Simulation summary

Al4Ni4Co3 (space group P3m1, no. 156) by DFT (PBEsol) → formation energy per atom -0.3 eV/atom
Ru2YP2 (space group I4/mmm, no. 139), +1% uniaxial strain along [001] by DFT (PBE) → V/N 16 A^3/atom
β-cristobalite SiO2 (space group I-42d, no. 122), -0.5% biaxial strain in the (001) plane by DFT (PBE) → V/N 16 A^3/atom [measured: unstrained SiO2 (P3221): volume = 12.55 Å³/atom (diffraction)]
Ca3Ga8 (space group Immm), +1% biaxial strain in the (001) plane by r2SCAN meta-GGA → first-shell Ca bond distance (max.) 3.412 angstrom, out-of-plane strain ε⊥ for the (001) orientation -0.435 %
Sn3Pb4S5Se2 (space group R3m, no. 160), -3% biaxial strain in the (0001) plane, other dimensions held by DFT (PBE) → average nearest-neighbor distance 2.917 angstrom, shortest S–X distance (X in the first shell) 2.877 angstrom, first-shell S bond distance (max.) 2.953 angstrom
Ti2GeSi3 (space group C2) by DFT (PBEsol) → formation energy per atom -0.6 eV/atom
SnVS4 (space group Imma, no. 74) by DFT (PBE) → D_calc 3.738 g/cm3, average nearest-neighbor distance 2.424 angstrom, length of lattice vector a 6.643 angstrom, cell parameter along the b axis 7.659 angstrom, cell length c 10.40 angstrom, average V-site bond length (6 nearest neighbors) 2.387 angstrom
Sn3CdO4 (space group P4mm, no. 99), on the lattice of MgSn3O4 by optB88-vdW → computed smallest valence-to-conduction band gap at the same k-point 1.303 eV
HfNb2C3 (space group C2/m), C2/m order with 39% unlike pairs by DFT (PBE) → near-Fermi-level density of states (DOS, window half-width ≈ 0.4 eV) 0.310 states/eV per atom, energy difference ΔE with respect to the C2/m arrangement having 44% dissimilar-atom pairs 4.404 meV/atom
rock salt TiN (space group Fm-3m, no. 225) by DFT (PBEsol) → elastic modulus C44 171.7 GPa, Hill-averaged Poisson ratio 0.226, vL (polycrystal) 10.16 km s⁻¹, polycrystalline shear wave velocity 6.040 km s⁻¹, ΘD (elastic) 946.6 K [measured: C44 = 170 GPa (cubic), Poisson's ratio = 0.23 (298 K), longitudinal speed of sound = 9.4 km/s (Brillouin scattering), transverse speed of sound = 5.72 km/s (Brillouin scattering), Debye temperature = 636 K (rock-salt (B1))]
SnFeBa2O6 (space group P4/mmm, no. 123) by DFT (PBE) → largest local magnetic moment (spin contribution) 3.057 μB
wurtzite InP (space group P63mc), +2.4% uniaxial strain along [0001] by DFT-LDA → strain energy per atom 5.315 meV/atom, uniaxial stress σ (positive in tension) 2.849 GPa
Sc2YAlO6 (space group R3) by DFT (PBE) → D_calc 4.258 g/cm3, average nearest-neighbor distance 2.016 angstrom, length of lattice vector a 5.342 angstrom, cell length c 14.29 angstrom, average Y-site bond length (6 nearest neighbors) 2.290 angstrom
ZnLiF3 (space group Pm-3m, no. 221) by PET-MAD-S 1.6 (machine-learned potential) → V/N 9 A^3/atom
CaCdZnO3 (space group P3m1), -4.5% biaxial strain in the (0001) plane by RPBE → computed smallest valence-to-conduction band gap at the same k-point 0.726 eV
V2FeO6 (space group C2/m, no. 12) by DFT (PBEsol) → D_calc 3.713 g/cm3, average nearest-neighbor distance 1.734 angstrom, length of lattice vector a 9.899 angstrom, cell parameter along the b axis 3.261 angstrom, cell length c 7.030 angstrom, β (conventional cell) 90.88 deg
MoTa (space group Cmmm, no. 65) by r²SCAN+D3(BJ)+SOC → near-Fermi-level density of states (DOS, window half-width ≈ 0.2 eV) 0.673 states/eV per atom, ⟨vF⟩ 6.791 10⁵ m/s
GaInSe3 (space group R32, no. 155) by DFT (PBEsol) → D_calc 6.010 g/cm3, average nearest-neighbor distance 2.610 angstrom, length of lattice vector a 6.704 angstrom, cell length c 17.95 angstrom
YLaO3 (space group P3m1, no. 156), +1.2% biaxial strain in the (0001) plane by PW91 (remark: doubtful) → harmonic mean of the directional hole effective masses 1.206 m_0
Co3RuSi4 (space group R3, no. 146) by WC (remark: doubtful: differences from other cells or methods may come from unequal k-meshes, smearings or other settings) → near-Fermi-level density of states (DOS, window half-width ≈ 0.2 eV) 0.644 states/eV per atom, spin polarization near EF -27.86 %, largest local magnetic moment (spin contribution) 0.211 μB
InCsBrF2 (space group Imm2, no. 44) by PET-MAD-S 1.6 (machine-learned potential) → min. optical phonon freq. at Γ (imag. as negative) -34.46 cm⁻¹
SnFeNaO4 (space group Pmc2_1, no. 26) by PBE+U → length of lattice vector a 3.115 angstrom, cell parameter along the b axis 11.13 angstrom, cell length c 9.462 angstrom
C15 Pt2Na by AM05 → V/N 17 A^3/atom [measured: volume = 17.45 Å³/atom (diffraction)]
Zr2LaNaO6 (space group Pmma, no. 51), Pmma order with 67% unlike pairs by WC (remark: doubtful) → effective mass of electrons 0.71 m_0